compound  space group  case  theory  remark  result  experimental value
TiPO4  Cmcm  -0.5% biaxial strain in the (010) plane  PBEsol  -  lattice parameter a 5.454 Å; unit cell dimension b 8.069 Å; c-axis length 5.792 Å; D_calc 3.722 g/cc; nearest-neighbor distance averaged over all atoms 1.619 Å; shortest O nearest-neighbour distance 1.532 Å  TiPO4 (Cmcm): a = 5.298, b = 7.911, c = 6.347 Å (diffraction, on the paper's own axes)
InN  -  -  PBEsol  -  lattice parameter a 3.539 Å; c-axis length 5.716 Å; D_calc 6.901 g/cc; nearest-neighbor distance averaged over all atoms 2.157 Å  a = 3.53 Å (300 K), density 6.81 g/cm³ (298 K)
MoReTe8W2  Pm  -  PBE+D3(BJ)  -  lattice parameter a 6.295 Å; unit cell dimension b 3.447 Å; c-axis length 13.61 Å; D_calc 9.433 g/cc; nearest-neighbor distance averaged over all atoms 2.718 Å; angle β between the conventional lattice vectors a and c 94.98 degrees  -
Al3NO3  R-3m  -  PBEsol  -  lattice parameter a 5.629 Å; c-axis length 14.00 Å; D_calc 3.707 g/cc; nearest-neighbor distance averaged over all atoms 1.854 Å; shortest Al nearest-neighbour distance 1.819 Å; longest Al–neighbour distance in the first coordination sphere 1.973 Å  Al3NO3 (cubic, Fd-3m): density 3.78 g/cm³ (calculated from lattice parameter)
Co4Fe7Ni3  P4/mmm  -  PBE  -  lattice parameter a 2.697 Å; c-axis length 22.16 Å; D_calc 8.269 g/cc; nearest-neighbor distance averaged over all atoms 2.470 Å  -
AgAlO2  R3m  -  PBE  -  lattice parameter a 2.897 Å; c-axis length 18.39 Å; D_calc 6.217 g/cc; nearest-neighbor distance averaged over all atoms 1.996 Å; shortest Al nearest-neighbour distance 1.921 Å; longest Al–neighbour distance in the first coordination sphere 1.956 Å  -
AgFeLiTe2  C2/m  under 6 GPa pressure  PBEsol  not the ground state  lattice parameter a 7.194 Å; c-axis length 5.227 Å; D_calc 6.443 g/cc; nearest-neighbor distance averaged over all atoms 2.613 Å; shortest Li nearest-neighbour distance 2.613 Å; longest Li–neighbour distance in the first coordination sphere 2.613 Å  -
Hf2S3Te3  -  ultrathin sheet  PBEsol  -  lattice parameter a 3.676 Å; unit cell dimension b 5.904 Å; nearest-neighbor distance averaged over all atoms 2.537 Å; thickness t measured between outermost atomic centres 6.437 Å; shortest S nearest-neighbour distance 2.095 Å; longest S–neighbour distance in the first coordination sphere 2.565 Å  -
HfN3NbZr  P3m1  -  r2SCAN  -  lattice parameter a 3.192 Å; c-axis length 7.770 Å; D_calc 9.800 g/cc; nearest-neighbor distance averaged over all atoms 2.228 Å; shortest Hf nearest-neighbour distance 2.211 Å; longest Hf–neighbour distance in the first coordination sphere 2.248 Å  -
CdHg3Se4  P-43m  -  r2SCAN  -  lattice parameter a 6.180 Å; D_calc 7.247 g/cc; nearest-neighbor distance averaged over all atoms 2.669 Å; shortest Se nearest-neighbour distance 2.662 Å; longest Se–neighbour distance in the first coordination sphere 2.681 Å  -
MgSe7Zn6  R3m  -0.8% biaxial strain parallel to (0001)  PBE  -  lattice parameter a 4.047 Å; c-axis length 70.44 Å; D_calc 4.833 g/cc; nearest-neighbor distance averaged over all atoms 2.485 Å; shortest Se nearest-neighbour distance 2.480 Å; longest Se–neighbour distance in the first coordination sphere 2.600 Å  -
FeNiSmSn2  I-4m2  under 4 GPa pressure  PBEsol  -  lattice parameter a 4.291 Å; c-axis length 10.54 Å; D_calc 8.602 g/cc; nearest-neighbor distance averaged over all atoms 2.647 Å; shortest Sn nearest-neighbour distance 2.473 Å; longest Sn–neighbour distance in the first coordination sphere 2.473 Å  -
Mo2N3Nb  P-6  +0.75% [0001] uniaxial strain  r2SCAN  -  lattice parameter a 5.135 Å; c-axis length 2.912 Å; D_calc 8.162 g/cc; nearest-neighbor distance averaged over all atoms 2.036 Å; shortest N nearest-neighbour distance 1.973 Å; longest N–neighbour distance in the first coordination sphere 2.167 Å  -
As2NbTa  Imm2  -1% biaxial strain parallel to (001)  r2SCAN  -  lattice parameter a 3.407 Å; unit cell dimension b 3.421 Å; c-axis length 11.88 Å; D_calc 10.16 g/cc; nearest-neighbor distance averaged over all atoms 2.610 Å; shortest Nb nearest-neighbour distance 2.610 Å  -
S2SeZn3  P3m1  -  PBEsol  -  lattice parameter a 3.848 Å; c-axis length 18.91 Å; D_calc 4.647 g/cc; nearest-neighbor distance averaged over all atoms 2.335 Å; shortest S nearest-neighbour distance 2.311 Å; longest S–neighbour distance in the first coordination sphere 2.341 Å  -
TiZn2  P63/mmc  -1.5% [11-20] uniaxial strain  PBE  -  lattice parameter a 5.070 Å; c-axis length 8.193 Å; D_calc 6.566 g/cc; nearest-neighbor distance averaged over all atoms 2.614 Å; shortest Zn nearest-neighbour distance 2.428 Å; longest Zn–neighbour distance in the first coordination sphere 2.957 Å  unstrained TiZn2 (hexagonal, P63/mmc): a = 5.074, c = 8.227 Å
BaMoS4  I41/a  -1% [001] uniaxial strain  r2SCAN  -  lattice parameter a 6.507 Å; c-axis length 16.17 Å; D_calc 3.508 g/cc; nearest-neighbor distance averaged over all atoms 2.365 Å; shortest Ba nearest-neighbour distance 3.251 Å; longest Ba–neighbour distance in the first coordination sphere 3.301 Å  -
Ge5Si4Sn  I-4m2  -3.6% biaxial strain parallel to (001)  PBE  -  lattice parameter a 3.896 Å; c-axis length 29.36 Å; D_calc 4.428 g/cc; nearest-neighbor distance averaged over all atoms 2.420 Å; shortest Ge nearest-neighbour distance 2.394 Å; longest Ge–neighbour distance in the first coordination sphere 2.589 Å  -
BaPbZr2O6  P4/mmm  -3% uniaxial strain along [110]  LDA  -  lattice parameter a 4.106 Å; c-axis length 8.310 Å; D_calc 7.392 g/cc; nearest-neighbor distance averaged over all atoms 2.215 Å; shortest Zr nearest-neighbour distance 2.053 Å; longest Zr–neighbour distance in the first coordination sphere 2.099 Å  -
Sr2TiCoO6  P4/mmm  +3% uniaxial strain along [001]  PBEsol  -  lattice parameter a 5.333 Å; c-axis length 3.973 Å; D_calc 5.554 g/cc; nearest-neighbor distance averaged over all atoms 2.047 Å; shortest Sr nearest-neighbour distance 2.667 Å; longest Sr–neighbour distance in the first coordination sphere 2.739 Å  -
AgPtRu2  P3m1  +1.5% biaxial strain parallel to (0001)  r2SCAN  -  lattice parameter a 2.788 Å; c-axis length 26.99 Å; D_calc 13.85 g/cc; nearest-neighbor distance averaged over all atoms 2.681 Å; shortest Ag nearest-neighbour distance 2.788 Å; longest Ag–neighbour distance in the first coordination sphere 2.906 Å  -
Ag2Se  I4/mmm  -  PBE  -  lattice parameter a 4.559 Å; c-axis length 6.432 Å; D_calc 7.322 g/cc; nearest-neighbor distance averaged over all atoms 2.789 Å; shortest Ag nearest-neighbour distance 2.789 Å; longest Ag–neighbour distance in the first coordination sphere 2.789 Å  Ag2Se (P212121): density 8.216 g/cm³ (288 K)
WMoS3Te  P3m1  -  PBE+D3(BJ)  -  lattice parameter a 3.233 Å; c-axis length 25.09 Å; D_calc 7.364 g/cc; nearest-neighbor distance averaged over all atoms 2.462 Å; shortest S nearest-neighbour distance 2.399 Å; longest S–neighbour distance in the first coordination sphere 2.424 Å  -
GeS4Sb2  I-4m2  under 2 GPa pressure  PBE  -  lattice parameter a 5.445 Å; c-axis length 10.76 Å; D_calc 4.628 g/cc; nearest-neighbor distance averaged over all atoms 2.693 Å; shortest S nearest-neighbour distance 2.664 Å; longest S–neighbour distance in the first coordination sphere 2.723 Å  -